Computed values

DFT-PBEsol predicts that GaAl5Sb6 (#6) (shear strain of +2.25% between the [010] and [100] directions) has a calculated minimum direct band gap of 0.731 eV.

DFT-HSE06 gives Al3Ta3N8 (#6) a calculated minimum direct band gap of 2.998 eV.

HSE03 predicts that ZnTeO4 (Pnma) has a calculated minimum direct band gap of 2.481 eV.

DFT (LDA) predicts that NaLiAs2Se4 (#8) (-2% [010] uniaxial strain) has a calculated minimum direct band gap of 0.597 eV.

GLLB-SC gives SnGeSeTe (#31) (-0.75% [100] uniaxial strain) a calculated minimum direct band gap of 0.832 eV.

HSE06@PBE gives In3TeSeS (#8) (external pressure of 1.5 GPa) a calculated minimum direct band gap of 0.956 eV.

GW (G0W0@LDA) gives rock-salt LiCl (#225) (under biaxial strain of +3% in the (111) plane, other dimensions fixed) a calculated minimum direct band gap of 8.762 eV. When unstrained LiCl (NaCl structure, Fm-3m) is measured, the band gap is 9.5 eV (approximate value).

r2SCANh gives NaLaTi2O6 (#123) a calculated minimum direct band gap of 3.414 eV.

r2SCAN+D4 predicts that Mg2ZnO3 (#164) (+1.6% [0001] uniaxial strain) has a calculated minimum direct band gap of 3.919 eV.

DFT-PBE predicts that SiO2 (Imma) (+1.6% biaxial strain in the (100) plane) has a calculated minimum direct band gap of 5.292 eV. As measured, unstrained SiO2 (P42/mnm) has an optical gap of 8.75 eV (single crystal, 290 K, optical absorption threshold).

GW (G0W0@PBE) gives beta-NaS (#194) (+1% [0001] uniaxial strain) a calculated minimum direct band gap of 2.828 eV.

LAK gives Ga4TeSeS2 (#156) a calculated minimum direct band gap of 1.040 eV.

DFT-r2SCAN predicts that InAlPSb (#156) (biaxial ε∥ = -3%, (11-20) plane) (remark: doubtful: the gap is so narrow that the bands may be crossed or inverted) has a calculated minimum direct band gap of 0.060 eV.

HSE06@PBE predicts that SnSi4Ge5 (#82) (-0.8% [001] uniaxial strain) has a calculated minimum direct band gap of 1.851 eV.

DFT-r2SCAN predicts that ScAl3C3 (#194) (biaxial ε∥ = +1.5%, (0001) plane) has a calculated minimum direct band gap of 1.711 eV.

vdW-DF-cx gives B4N3As (#25) (cell parameters taken from B4N3P) (remark: doubtful: the gap is so narrow that the bands may be crossed or inverted) a calculated minimum direct band gap of 0.213 eV.